Simulation summary

formula	symmetry	system	functional	remark	highest Γ-point phonon frequency [cm-1]	lab value
Ni3Si	Pm-3m	-	WC	without LO-TO splitting	330	-
cubic aluminum monophosphide	-	-	DFT (r2SCAN)	without LO-TO splitting	439	zone-centre TO phonon 54.5 meV (zincblende)
rock-salt lead monotelluride	-	-	DFT-PBEsol	without LO-TO splitting	46	highest zone-centre phonon 31.7 cm⁻¹ (a transverse optical mode, at 300 K)
ordered Mg0.5Zn0.5O	P3m1, #156	+3% biaxial strain parallel to (11-20)	DFT-PBEsol	without LO-TO splitting	515	-
Au2Cu2InAg	I4mm, #107	-	MACE-MPA-0 (machine-learned potential)	without LO-TO splitting	172	-
Y2CoSn8	P4/mmm, #123	-	DFT-PBE	without LO-TO splitting	157	-
LiCuIn2Se4	I-4, #82	-1.2% biaxial strain parallel to (001)	PET-OMAD-S (machine-learned potential)	without LO-TO splitting	374	-
Pt2BeGa	Fm-3m, #225	-	DFT-PBEsol	without LO-TO splitting	275	-
B1 scandium(III) nitride	-	-3% biaxial (001) strain at constant perpendicular cell length	DFT-PBEsol	without LO-TO splitting	399	ScN (Fm-3m): highest zone-centre phonon 340.7 cm⁻¹ (film, spectroscopic ellipsometry)
Sr2RuNbO6	I4/m, #87	-	MACE-MPA-0 (machine-learned potential)	without LO-TO splitting	683	-
Pb2ZrNbO6	P4mm, #99	-	SevenNet-0 (machine-learned potential)	without LO-TO splitting	571	-
cinnabar (mercury(II) sulfide)	P3_221, #154	-2.25% biaxial (10-10) strain at constant perpendicular cell length	PET-MAD-S 1.6+D3(BJ) (machine-learned potential)	without LO-TO splitting	340	unstrained HgS (P3121): highest zone-centre phonon 342 cm⁻¹ (Raman and infrared spectroscopy)